CuPt5P (P4/mmm, no. 123) / r2SCAN / DOS within ~0.2 eV of E_F: 0.735 states/eV per atom / G_VRH: 71.65 GPa / Young's modulus (Voigt–Reuss–Hill average): 195.2 GPa / elastic tensor component C11: 314.6 GPa / elastic tensor component C12: 226.6 GPa / elastic tensor component C13: 181.4 GPa
GaAl2Pd3Zr3 (Ama2, no. 40) / PBEsol / reflectance at 589 nm: 58.98 % / refractive index n (λ = 589 nm): 3.508 / 589 nm extinction coefficient: 3.727 / refractive index n (λ = 193 nm): 1.385 / 193 nm extinction coefficient: 2.025
In3GaN4 (Pm-3m) / PBEsol / DOS within ~0.2 eV of E_F: 0.225 states/eV per atom / G_VRH: 107.2 GPa / Young's modulus (Voigt–Reuss–Hill average): 269.7 GPa / elastic tensor component C11: 290.5 GPa / elastic tensor component C12: 133.8 GPa / elastic tensor component C44: 132.2 GPa
TaNbVO6 (P42nm, no. 102), spins alternating (001) planes / AM05 / DOS within ~0.4 eV of E_F: 0.398 states/eV per atom / maximum spin magnetic moment on a single atom: 2.158 Bohr magnetons
Sb4Te3 (R-3m, no. 166) / r2SCAN / B_0: 27 GPa
C3H5Sb3O8 (Cmc21, no. 36) / LDA / volume per atom: 10.3 Å³/atom
Sn2NiInCu (P3m1, no. 156) / PBEsol+DMFT / maximum long-time d-shell magnetic moment in the paramagnetic phase: 0.039 Bohr magnetons / largest instantaneous d-shell magnetic moment: 0.947 Bohr magnetons / effective mass enhancement: 1.107
Mg8SeTe7 (Pmm2, no. 25), +1.5% uniaxial strain along [010] / HSE06 / maximum first-shell bond length around selenium: 2.653 Å / avg. transverse strain ε_T: -0.508 %
AlAgCoTa (F-43m, no. 216), on the lattice of TaRuAgAl / SCAN / magnetic moment: 0.29 μ_B/atom
Al2CuGeO5 (P3m1) / rev-vdW-DF2 / volume per atom: 10.4 Å³/atom
InGa4N5 (Cm), at 1.5 GPa / mTASK / calculated lowest direct bandgap: 1.848 eV; vs experiment: In0.20Ga0.80N (alloy, P63mc): band gap 2.4 eV (film, 298 K, n-type, corrected for Fermi energy using interpolated electron mass, resonant Raman scattering)
InPd (Pnma, no. 62) / LDA / DOS within ~0.4 eV of E_F: 0.377 states/eV per atom
Mn3Pt2Fe3 (R-3m) / r2SCAN (remark: not the ground state) / volume per atom: 13.9 Å³/atom
SnCoIrMn (F-43m, no. 216) / r2SCAN / magnetic moment: 1.27 μ_B/atom
Sn4Cd4S2Te5Se (P2/m, no. 10) / PET-OMat-S (machine-learned potential) / heat of formation: -0.33 eV per atom
NiHfSi3 (P2/m, no. 10) / HSE06 / heat of formation: -0.58 eV per atom
PbSrO3 (I4/mcm, no. 140) / r2SCAN / calculated lowest direct bandgap: 0.404 eV; vs experiment: PbSrO3 (Pnma): band gap 1.76 eV (optical)
Cs2SO3 (P-3m1, no. 164) / evGW@r2SCAN / calculated band gap: 7.46 eV
Ge5Si10C (P3m1), -1% biaxial strain in the (0001) plane / r2SCAN / lattice strain perpendicular to the (0001) planes: 0.304 %
Al4Ta2Sc (I4/mmm, no. 139) / HSE06 / DOS within ~0.2 eV of E_F: 0.272 states/eV per atom
tetragonal SnO / r2SCAN+D3(BJ) (remark: doubtful: the gap is so narrow that the bands may be crossed or inverted) / calculated band gap: 0.08 eV; vs experiment: band gap 0.7 eV (indirect, optical absorption)
Hg3Zn4Se3Te4 (R3m, no. 160) / LDA / calculated band gap: 0.00 eV
MoCaO4 (I41/a, no. 88), at 16 GPa / PBEsol / volume per atom: 11.1 Å³/atom; vs experiment: MoCaO4 (I41/a) at ambient pressure: volume 12.98 Å³/atom (diffraction)
AgCuY2Se4 (Pm, no. 6), -1.2% biaxial strain in the (001) plane / PBEsol / reciprocal of the direction-averaged inverse hole effective mass: 0.327 m_e / strain-induced change in total energy: 2.449 meV/atom / ⟨σ_∥⟩ (tension positive): -1.336 GPa
Sn8Ni2Co (P-1, no. 2) / MACE-MPA-0 (machine-learned potential) / G_VRH: 17.93 GPa / Young's modulus (Voigt–Reuss–Hill average): 49.70 GPa / Poisson's ratio (Voigt–Reuss–Hill average): 0.386 / polycrystalline longitudinal sound velocity: 3.542 km s⁻¹ / polycrystalline transverse sound velocity: 1.528 km s⁻¹ / θ_D from elastic constants: 183.1 K
CsRbSn2O3 (R-3m) / BEEF-vdW / volume per atom: 27.0 Å³/atom
Mg2Cd2SSe3 (P3m1, no. 156) / PET-OMAD-S (machine-learned potential) / volume per atom: 26.2 Å³/atom
CsCl-type ZrCu, +1.5% uniaxial strain along [111] / MEAM (force field) / lowest Γ-point phonon frequency excluding acoustic modes (imaginary reported as negative): 171.4 1/cm
AlPt7 (Fm-3m, no. 225), +1% uniaxial strain along [111] / r2SCAN / volume per atom: 15.1 Å³/atom
La2Zn5In3 (P-4m2) / r2SCAN / volume per atom: 22.1 Å³/atom
InCuHf (P-62m, no. 189), +0.5% biaxial strain in the (0001) plane / PET-OMat-S (machine-learned potential) / strain-induced change in total energy: 0.527 meV/atom / ⟨σ_∥⟩ (tension positive): 0.891 GPa
C8H6BrN3O2 (P-1, no. 2) / DD-r2SCANH / calculated band gap: 5.35 eV